Calculations on trigonal TaNbIr6 in P-3m1, #164 (superlattice, 2/2 stacking) with PET-OMat-S (machine-learned potential) yield an average volume per atom of 15.1 Å³ per atom.
With GGA-PBEsol, we obtain for orthorhombic MoWGe4 in Cmme, #67 (superlattice, 2/2 stacking) an average volume per atom of 14.9 Å³ per atom.
Calculations on tetragonal SrPt3C in P4mm, #99 with HSE yield an average volume per atom of 16.2 Å³ per atom.
With vdW-DF3-opt2, we obtain for delafossite CuCoO2 an average volume per atom of 9.8 Å³ per atom. As measured, CuCoO2 (R-3m) has a volume of 10.05 Å³/atom (diffraction).
With r²SCAN, we obtain for monoclinic ZrTiGe2O8 in P2/c, #13 (superlattice, 2/2 stacking) an average volume per atom of 11.2 Å³ per atom.
With HSE, we obtain for tetragonal Sr2MgZnN in P4/mmm, #123 an average volume per atom of 24.3 Å³ per atom.
Calculations on trigonal CsRbZn2Sb2 in P-3m1, #164 with PET-OMat-S (machine-learned potential) yield an average volume per atom of 36.3 Å³ per atom.
With PET-OMat-S (machine-learned potential), we obtain for tetragonal Nb2Co in I4/mcm, #140 an average volume per atom of 15.7 Å³ per atom.
With PET-OMAD-S (machine-learned potential), we obtain for VWIr4 in P2/c (2 + 2 superlattice) an average volume per atom of 14.1 Å³ per atom.
Calculations on tetragonal LaPt2Ga2 in P4/nmm, #129 with GGA-PBEsol yield an average volume per atom of 19.1 Å³ per atom.
With SOGGA, we obtain for tetragonal BaLa2O2 in I4/mmm, #139 an average volume per atom of 32.7 Å³ per atom.
Calculations on tetragonal Y2ZnAl in P4/mmm, #123 with PET-OMAD-S (machine-learned potential) yield an average volume per atom of 22.3 Å³ per atom.